{"formula": "Ba2ZnGa3 intermetallic", "sg": "Cm, no. 8", "xc": "r2SCAN", "NN Ga–Ga separation [angstrom]": 2.73, "closest Zn–Ga contact distance [angstrom]": 2.79, "closest Ba–Ga contact distance [angstrom]": 3.28, "closest Ba–Zn contact distance [angstrom]": 3.29}
{"formula": "double perovskite MoNiBa2O6", "sg": "Fm-3m, no. 225", "xc": "r2SCAN+U", "quadrupole asymmetry parameter for molybdenum": 0.00, "absolute value of eQV_zz/h at the molybdenum nucleus [MHz]": 0.039, "highest-frequency Mo NQR line [MHz]": 0.012, "O-site V_zz [×10²¹ V/m²]": 3.61, "quadrupole asymmetry parameter for oxygen": 0.00, "absolute value of eQV_zz/h at the oxygen nucleus [MHz]": 2.23}
{"formula": "copper cobalt palladium selenide Cu2Co3PdSe8", "sg": "R3m, no. 160", "xc": "r2SCAN", "lightness in the CIE L*a*b* color space": 77, "CIE 1976 a* coordinate": -2, "yellowness (b*)": 5, "C*": 6}
{"formula": "sodium indium tin bromide NaInSn2Br6", "sg": "P1, no. 1", "xc": "r2SCAN+rVV10", "average volume per atom [A^3/atom]": 33.5}
{"formula": "NbO2F5", "sg": "Imm2, no. 44", "xc": "r2SCAN+rVV10", "average partial charge on niobium by Bader partitioning [e]": 3.12, "average partial charge on oxygen by Bader partitioning [e]": 0.00, "average partial charge on fluorine by Bader partitioning [e]": -0.62}
{"formula": "C8H7BrO", "sg": "Cc, no. 9", "lab value": "volume 11.18 Å³/atom (173 K, diffraction)", "xc": "r2SCAN+rVV10", "average volume per atom [A^3/atom]": 10.5}
{"formula": "strontium silver zinc germanide SrAgZnGe2", "sg": "I-4m2, no. 119", "xc": "r2SCAN", "Sr-site V_zz [×10²¹ V/m²]": 1.48, "quadrupole asymmetry parameter for strontium": 0.00, "absolute value of eQV_zz/h at the strontium nucleus [MHz]": 10.9, "highest-frequency Sr NQR line [MHz]": 1.82, "Ag-site V_zz [×10²¹ V/m²]": -4.02, "quadrupole asymmetry parameter for silver": 0.00}
{"formula": "Ac2H2SeS", "sg": "P-3m1, no. 164", "xc": "r2SCAN", "density of states effective mass for electrons [m₀]": 0.39, "effective DOS N_c (T = 300 K) [per cm³]": 6.1e+18, "CB1–CB2 separation [eV]": 0.73, "hole effective mass m_p* [m₀]": 1.6, "DOS effective mass m*_DOS (holes) [m₀]": 2.7, "effective DOS N_v (T = 300 K) [per cm³]": 1.1e+20}